{"formula": "L12 LaPd3", "sg": "Pm-3m", "xc": "PET-MAD-S 1.6 (machine-learned potential)", "V/N [Å3/atom]": 18.5, "expt.": "volume = 18.98 Å³/atom (diffraction)"}
{"formula": "NiO", "sg": "R-3m, no. 166", "xc": "PBE+U", "largest single-site spin moment (m_max) [Bohr magnetons]": 1.601, "modulus of rigidity (Hill average) [GPa]": 108.6, "Young's modulus (Voigt–Reuss–Hill average) [GPa]": 275.9, "elastic stiffness constant C11 [GPa]": 342.1, "elastic stiffness constant C12 [GPa]": 128.1, "elastic stiffness constant C13 [GPa]": 134.3, "expt.": "ordered moment = 2 μB (rhombohedral, for Ni, neutron diffraction), shear modulus = 89.5 GPa (trigonal, single crystal, 300 K, Hill average from single-crystal constants, ultrasonic pulse), Young's modulus = 231.9 GPa (single crystal, 298 K, Voigt-Reuss-Hill average of measured pseudocubic elastic constants)"}
{"formula": "Zn2CdO3", "sg": "I-4m2, no. 119", "case": "+0.75% equibiaxial strain in (001)", "xc": "DFT (LDA)", "V/N [Å3/atom]": 12.5}
{"formula": "ordered HgTe0.5S0.5", "sg": "P-4m2, no. 115", "xc": "PET-OMAD-S (machine-learned potential)", "minimum optical phonon frequency ω_min at the Γ point (imaginary modes negative) [cm^-1]": 13.84}
{"formula": "FePb2N2", "sg": "I4/mmm, no. 139", "xc": "r2SCAN+rVV10", "remark": "doubtful", "spin polarization near the Fermi level [%]": -30.78}
{"formula": "SnHfSr2O6", "sg": "P4/m, no. 83", "xc": "DFT-PBEsol", "remark": "doubtful", "average electron effective mass [m0]": 0.37}
{"formula": "CuGaO2", "sg": "P4mm", "xc": "PBE+D3(BJ)", "minimum optical phonon frequency ω_min at the Γ point (imaginary modes negative) [cm^-1]": 88.52}
{"formula": "Ga2Te3", "case": "two-dimensional structure, using the In2Te3 cell parameters", "xc": "PBE+D4", "density of states N(E) averaged over approximately EF ± 0.2 eV [states/eV per atom]": 0.750}
{"formula": "YLaO3", "sg": "P3m1, no. 156", "xc": "BLYP", "V/N [Å3/atom]": 15.8}
{"formula": "2H-WSe2", "case": "+4.5% equibiaxial strain in (0001)", "xc": "PBE+D3(BJ)", "minimum optical phonon frequency ω_min at the Γ point (imaginary modes negative) [cm^-1]": 24.25}
{"formula": "ReSeTe", "case": "two-dimensional structure", "xc": "DFT-r2SCAN", "remark": "doubtful", "electron work function [eV]": 4.34}
{"formula": "Ni2MnFe2", "sg": "R-3m, no. 166", "xc": "DFT (LDA)", "remark": "doubtful", "magnetic moment [μB/atom]": 0.54}
{"formula": "Ga2AlN3", "sg": "Cc, no. 9", "xc": "GW (G0W0@PBE)", "theoretical minimum direct band gap [eV]": 3.840, "expt.": "Ga2AlN3 (alloy, P63mc): band gap = 4.09 eV (film, photoluminescence peak)"}
{"formula": "Ge2SiN4", "sg": "Cc, no. 9", "case": "+3.38% shear deformation between [010] and [001]", "xc": "DFT-r2SCAN", "strain energy per atom [meV/atom]": 4.164, "shear stress component [GPa]": 3.675}
{"formula": "MoNbS4", "sg": "P-3m1, no. 164", "case": "+1.6% equibiaxial strain in (0001)", "xc": "r2SCAN+D3(BJ)", "theoretical band-gap energy [eV]": 0.00}
{"formula": "CaMgCuS3", "sg": "P-6", "xc": "DFT-PBE", "remark": "doubtful", "density of states N(E) averaged over approximately EF ± 0.4 eV [states/eV per atom]": 0.513}
{"formula": "antifluorite Li2S", "sg": "Fm-3m", "xc": "DFT-PBE", "remark": "without LO-TO splitting", "top zone-centre optical mode [cm^-1]": 379, "expt.": "highest zone-centre phonon = 373 cm⁻¹ (powder, Raman spectroscopy)"}
{"formula": "In2AlN3", "sg": "Imm2", "case": "-2.4% uniaxial strain along [001]", "xc": "DFT-PBEsol", "V/N [Å3/atom]": 13.5}
{"formula": "ordered In0.5Ga0.5AlO3", "sg": "R3, no. 146", "case": "+1.5% equibiaxial strain in (0001)", "xc": "DFT-PBEsol", "V/N [Å3/atom]": 10.0}
{"formula": "GeZrN2", "sg": "R-3m, no. 166", "xc": "DFT-PBE", "bulk elastic modulus [GPa]": 153}
{"formula": "SnZnO2", "sg": "P4mm", "case": "at 1.5 GPa", "xc": "PBE+D3(BJ)", "average electron effective mass [m0]": 0.47}
{"formula": "Ni5PtFe2", "sg": "Pmm2, no. 25", "xc": "EAM (force field)", "remark": "without LO-TO splitting", "top zone-centre optical mode [cm^-1]": 303}
{"formula": "MoSTe", "case": "sheet, +3% biaxial strain in its plane", "xc": "DFT (LDA)", "remark": "without LO-TO splitting", "top zone-centre optical mode [cm^-1]": 404}
{"formula": "hexagonal close-packed Zr", "case": "+3% equibiaxial strain in (10-10)", "xc": "PET-OMat-S (machine-learned potential)", "minimum optical phonon frequency ω_min at the Γ point (imaginary modes negative) [cm^-1]": 58.12}
{"formula": "Al2LuLaO6", "sg": "Pmma, no. 51", "case": "-3.6% equibiaxial strain in (010)", "xc": "SevenNet-0 (machine-learned potential)", "strain energy per atom [meV/atom]": 36.28, "average of the two in-plane principal stresses (tension taken as positive) [GPa]": -16.00}
{"formula": "Re2TiTa", "sg": "P2/m, no. 10", "xc": "PET-MAD-S 1.6 (machine-learned potential)", "enthalpy of formation [eV/atom]": -0.31}
{"formula": "ordered GaTe0.25Se0.5S0.25", "sg": "Cm, no. 8", "case": "+2.4% (001) biaxial strain, out-of-plane dimension fixed", "xc": "rev-vdW-DF2", "hole eff. mass (directional harmonic avg.) [m0]": 0.339, "strain energy per atom [meV/atom]": 6.361, "average of the two in-plane principal stresses (tension taken as positive) [GPa]": 1.813}
{"formula": "As2Te3", "sg": "C2/m, no. 12", "case": "+1.6% [100] uniaxial strain", "xc": "PBE+D3(BJ)", "theoretical band-gap energy [eV]": 0.27, "expt.": "unstrained As2Te3 (C2/m): band gap = 1.0 eV (298 K)"}
{"formula": "HfTi4N5", "sg": "Immm", "case": "at 4 GPa", "xc": "r2SCAN+rVV10", "density of states N(E) averaged over approximately EF ± 0.2 eV [states/eV per atom]": 0.397}
{"formula": "V2MnCuSe7", "sg": "C2, no. 5", "case": "using the CuMnV2S7 cell parameters", "xc": "vdW-DF-C09", "density of states N(E) averaged over approximately EF ± 0.4 eV [states/eV per atom]": 0.609, "spin polarization near the Fermi level [%]": 8.63, "largest single-site spin moment (m_max) [Bohr magnetons]": 2.787}
{"formula": "AlGa3In2P6", "sg": "Cm, no. 8", "xc": "GFN1-xTB (tight binding)", "V/N [Å3/atom]": 23.2}
{"formula": "VSiC2", "sg": "P63mc", "xc": "DFT-PBEsol", "V/N [Å3/atom]": 10.8}